Compound & Space group & Theory & Remark & Mean atomic volume [Å³ per atom] & experiment \\
\hline
W$_{3}$Te$_{4}$ & R$\bar{3}$ & PET-OMat-S (machine-learned potential) & - & 26.3 & - \\
Hf$_{2}$PtNiSi$_{2}$ & R3m & r2SCAN meta-GGA & - & 17.3 & - \\
SrBe2PAs & I4mm & r2SCAN meta-GGA & - & 17.7 & - \\
PtTe & P6$_{3}$/mmc & PET-MAD-S 1.6 (machine-learned potential) & - & 21.9 & volume 19.93 Å³/atom (diffraction) \\
Mn2Al3Ga3 & C222 & HISS & doubtful & 16.2 & - \\
Sn2Ge2SSe3 & Cm & SG4 & doubtful: it relaxed to a cell whose proportions differ from the given one's by over 8% & 22.9 & - \\
CrPdP & P$\bar{6}$2m & DFT (PBEsol) & - & 13.6 & - \\
CaOBr & C2/m & r2SCAN+D3(BJ) & - & 21.4 & - \\
HfSnTe2 & P4mm & BEEF-vdW & - & 27.7 & - \\
Hf$_{3}$SiO$_{8}$ & Immm & DFT (PBEsol) & doubtful: two programs disagree under PBEsol & 11.2 & - \\
La$_{2}$CoAg & P2$_{1}$/m & r2SCAN meta-GGA & - & 25.4 & - \\
NaSnF$_{2}$Br & P2$_{1}$/m & r2SCAN meta-GGA & - & 20.7 & - \\
O′3-type Na$_{3}$SbCo$_{2}$O$_{6}$ & - & r2SCAN meta-GGA & - & 10.9 & - \\
Hf$_{2}$TaNbGe$_{2}$ & Immm & r2SCAN meta-GGA & - & 18.2 & - \\
V$_{7}$Mo$_{2}$ & C2/m & PET-OMAD-S (machine-learned potential) & - & 13.4 & - \\
CaY$_{4}$Pt$_{5}$ & P4/mmm & r2SCAN meta-GGA & - & 21.2 & - \\
TiTaNbMn$_{3}$ & I4/mmm & DFT (PBEsol) & - & 13.5 & - \\
K$_{4}$AgCl$_{5}$ & I4 & PET-OMAD-S (machine-learned potential) & - & 28.2 & - \\
RhPt$_{2}$CuNi$_{4}$ & I4/mmm & DFT (PBEsol) & - & 12.1 & - \\
Hf2Pt3 & Fmmm & MACE-MPA-0 (machine-learned potential) & - & 17.8 & - \\
Fe$_{4}$IrAl$_{5}$ & P4/mmm & r2SCAN meta-GGA & doubtful: it relaxed to a cell whose proportions differ from the given one's by over 8% & 12.6 & - \\
Mg$_{4}$Se$_{2}$IBr$_{3}$ & Cm & PET-OMAD-S+D3(BJ) (machine-learned potential) & - & 23.5 & - \\
CaZn$_{2}$AlSi & I$\bar{4}$m2 & DFT (PBEsol) & - & 17.8 & - \\
Pt$_{7}$Zn$_{2}$ & P$\bar{3}$1m & SOGGA11 & - & 14.9 & - \\
RbMoPO5Cl & P4/nmm & MACE-MPA-0 (machine-learned potential) & - & 18.3 & - \\
Ca$_{2}$Sc$_{3}$Se$_{6}$ & C2/m & DFT-LDA & - & 22.8 & - \\
CsAu$_{2}$As & Cmcm & r2SCAN meta-GGA & - & 33.5 & - \\
ordered RuGe$_{0.5}$Si$_{0.5}$ & P2$_{1}$ & DFT (PBEsol) & - & 13.5 & - \\
TiPt$_{5}$ & Cmmm & MEAM (force field) & - & 15.2 & - \\
HfZr$_{3}$V$_{4}$C$_{6}$N$_{2}$ & Pm & DFT (PBEsol) & - & 10.4 & - \\
CsBi2F7 & Cmmm & SevenNet-0 (machine-learned potential) & - & 20.3 & - \\
Mg$_{2}$HgZnTe$_{4}$ & P3m1 & DFT (PBEsol) & - & 32.3 & - \\